Computed values

Formula	Space group	System	Functional	Remark	Result	experimental value
Ca39RuO40	P4/m	-	DFT (r2SCAN)	-	shear modulus G 82 GPa; Young's modulus E 200 GPa	-
BiScO3	Pca21	-	DFT (r2SCAN)	-	E_f -2.54 eV per atom	-
PbNbF7	Pa-3	-	r2SCAN, with faces that a learned potential relaxed and DFT didn't	-	E_f (5 nm NP, from slabs relaxed by MLIP, not DFT) -3.123 eV per atom	-
Cs2Ca6Ag2SnSb3	P4mm	-	r2SCAN+rVV10	-	V/N 32.9 Å³/atom	-
LiMgAl₂(110) slab	I4/mmm, no. 139	-	DFT (r2SCAN)	-	workfunction 4.01 eV	-
Tl₉BiHTe₆	P1, no. 1	no spin	DFT (r2SCAN)	-	V/N 32.6 Å³/atom	-
indium monoselenide	R3m, no. 160	-	HSE06+D3	-	computed band gap 1.13 eV	band gap = 1.26 eV (300 K, Photoluminescence)
CsIn₈As₇Te₂(001) slab	P4̄m2, no. 115	-	DFT (r2SCAN)	-	surface energy σ 0.26 J m⁻²	-
Li7AlNb2O10	P-1	-	DFT (r2SCAN)	-	E_f -2.68 eV per atom	-
Si3As2H6	I-43m	(411) surface	DFT (r2SCAN)	-	surface energy σ 0.02 J m⁻²	-
In2SiTe	I-42d	interstitial H	the study of a defect (r2SCAN, against HSE06's band edges)	-	ΔEf of the defect at midgap under optimal growth conditions for its formation 1.25 eV	-
Cu₄CdZnGe₂O₈(010) slab	Pbcm, no. 57	-	DFT (r2SCAN)	-	surface energy σ 0.72 J m⁻²	-
KNaB₂Te₂O₁₀	C2, no. 5	-	DFT (r2SCAN)	-	E_f -1.60 eV per atom	-
LiAgZnSiO₄	Pc, no. 7	-	hybrid DFT (HSE06)	-	computed band gap 3.09 eV	-
Rb2MgZn2Si2H10	P-1	-	hybrid DFT (HSE06)	-	computed direct gap Eg^dir 3.13 eV	-
KRu₁₁O₄₄(BrO₃)	P1, no. 1	-	optB86b-vdW	-	V/N 15.7 Å³/atom	-
BaZn₃S₄(112̄2) slab	P3₁21, no. 152	-	r2SCAN+rVV10	-	surface energy σ 0.67 J m⁻²	-
CsNd2CuSe3S	Cmcm	-	hybrid DFT (HSE06)	-	mass per unit volume 5.49 g/cm3; E_hull (compound itself excluded from the hull) 23 meV/atom	-
PbO	Aem2	-	DFT (r2SCAN)	-	V/N 20.3 Å³/atom	PbO (P4/nmm): volume = 19.83 Å³/atom (295 K, diffraction)
Gd₂LuTiO₅N	Cmc2₁, no. 36	-	DFT (r2SCAN)	the magnetic order is undecided	largest atom-resolved magnetic moment 6.83 Bohr magnetons; net magnetization 0.00 T; energetic preference for ferromagnetism over the lowest-lying alternative ordering -0.8 meV per magnetic atom	-
Au7Zn	I4/mmm	-	DFT (r2SCAN)	-	V/N 17.1 Å³/atom	-
Ti3Ta2WO14	P21/m	(001) surface	HSE06, as a correction to r2SCAN+rVV10	-	HSE06 ionisation potential (IP) 9.61 eV; E_vac − E_CBM (HSE06, most stable face) 7.11 eV	-
KNaInAlF₆	F4̄3m, no. 216	-	G0W0 from r2SCAN	-	one-shot GW band gap 7.24 eV	-
MnIrSi₂	Fm3̄m, no. 225	-	DFT (r2SCAN)	-	net magnetic moment μ 0.00 μ_B/atom	-